Simulation summary

Within DFT-LDA, a sheet of Mo5Se9Te [Cm] (1 layer) (remark: doubtful: it includes the strain energy of another functional's geometry) is found to have a formation energy of -0.57 eV per atom.

Within DFT-LDA, In7P2As2Sb3 [R3m] (remark: doubtful: it includes the strain energy of another functional's geometry) is found to have a formation energy of -0.10 eV per atom.

Within PET-OMat-S (machine-learned potential), La6CuAuAl6Si4 [P-62m] is found to have a formation energy of -0.60 eV per atom.

Within DFT (PBEsol), Nb2Si3C5 [P3m1] is found to have a formation energy of 0.06 eV per atom.

Within BEEF-vdW, GeO₄Sr₂ [P2₁/m, No. 11] (remark: doubtful: it includes the strain energy of another functional's geometry) is found to have a formation energy of -2.54 eV per atom.

Within PET-MAD-S 1.6 (machine-learned potential), AuPdSi₂Sr [I4̄m2, No. 119] is found to have a formation energy of -0.65 eV per atom.

MoNbTa₂W₆ [Amm2, No. 38] was studied in PET-MAD-S 1.6 (machine-learned potential), where its formation energy equals -0.05 eV per atom.

Within r²SCAN+rVV10, Nb2SnTe6 [C2/m] is found to have a formation energy of -0.40 eV per atom.

Within HSE06+D3(BJ), MoWVSnS8 [Cm] (remark: doubtful: it includes the strain energy of another functional's geometry) is found to have a formation energy of -0.77 eV per atom.

Ca₄GeSe₅ [I4, No. 79] was studied in DFT (PBEsol), where its formation energy equals -1.66 eV per atom.

Co₈ScTi₃ [R3m, No. 160] was studied in DFT (PBEsol), where its formation energy equals -0.35 eV per atom.

Within DFT (PBEsol), AlCu₄Rh₂Ti₅ [I4mm, No. 107] is found to have a formation energy of -0.36 eV per atom.

ordered ScZr₀.₂₅Ti₀.₇₅Co₂ [Pm3̄m, No. 221] was studied in SevenNet-0 (machine-learned potential), where its formation energy equals -0.40 eV per atom.

Within r²SCAN+rVV10, 6H-BaFeO₃ (remark: doubtful: it includes the strain energy of another functional's geometry) is found to have a formation energy of -2.32 eV per atom.

Within r²SCAN+SOC, Au₃BiMg₄ [R3̄m, No. 166] (remark: doubtful: it includes the strain energy of another functional's geometry) is found to have a formation energy of -0.45 eV per atom.

Au5Ag6In3 [P3m1] was studied in PET-OMat-S (machine-learned potential), where its formation energy equals 0.00 eV per atom.

C₄Hf₂TiW [R3m, No. 160] was studied in PET-OMat-S (machine-learned potential), where its formation energy equals -0.71 eV per atom.

A 2D slab of ordered In₀.₅Ga₀.₅S [P6₃mc, No. 186] (1 monolayer) was studied in r²SCAN+D3(BJ), where its formation energy equals -0.70 eV per atom.

TiNb5Co6 [Immm] was studied in BEEF-vdW (remark: doubtful: it includes the strain energy of another functional's geometry), where its formation energy equals -0.15 eV per atom.

NbO₄W [I4₁md, No. 109] was studied in r2SCAN meta-GGA, where its formation energy equals -2.41 eV per atom.

MgZnS2 [Pnma] was studied in r²SCAN+D3(BJ), where its formation energy equals -1.30 eV per atom.

Ag₂CuS₈Ti₃ [R3̄m, No. 166] was studied in r2SCAN meta-GGA, where its formation energy equals -1.02 eV per atom.

Within r²SCAN+D3(BJ), Mo₂S₆Ti [Cm, No. 8] is found to have a formation energy of -1.14 eV per atom.

Within HSE06 hybrid DFT, BaGa₂LaPd₂ [P3̄m1, No. 164] (remark: doubtful: it includes the strain energy of another functional's geometry) is found to have a formation energy of -0.79 eV per atom.

Within HSE06 hybrid DFT, ordered TiGe₀.₅Si₁.₅ [Pmm2, No. 25] (remark: doubtful: it includes the strain energy of another functional's geometry) is found to have a formation energy of -0.34 eV per atom.

BiMgO₃ [R3̄, No. 148] was studied in MACE-MPA-0 (machine-learned potential), where its formation energy equals -1.78 eV per atom.

Within optB88-vdW, a sheet of Hf2Sn3Se10 [C2/m] (1 layer) (remark: doubtful: it includes the strain energy of another functional's geometry) is found to have a formation energy of -0.60 eV per atom.

Within r²SCAN+rVV10, Zr2SnMo3Se12 [P312] (remark: doubtful: it includes the strain energy of another functional's geometry) is found to have a formation energy of -0.75 eV per atom.

When ScCo2 (Fd-3m) is measured, the formation enthalpy is -97.49 kJ/mol, or -0.3368 eV/atom (powder, direct synthesis calorimetry). Within DFT (PBEsol), ScCo2 [P63/mmc] is found to have a formation energy of -0.36 eV per atom.

Within r2SCAN meta-GGA, Pb7GaSn [P312] is found to have a formation energy of 0.05 eV per atom.

Al₃Nb₂Rh [P6₃/mmc, No. 194] was studied in MS-B86bl, where its formation energy equals -0.63 eV per atom.

Within r2SCAN meta-GGA, CCaFO₃Rb [P6̄m2, No. 187] is found to have a formation energy of -2.62 eV per atom.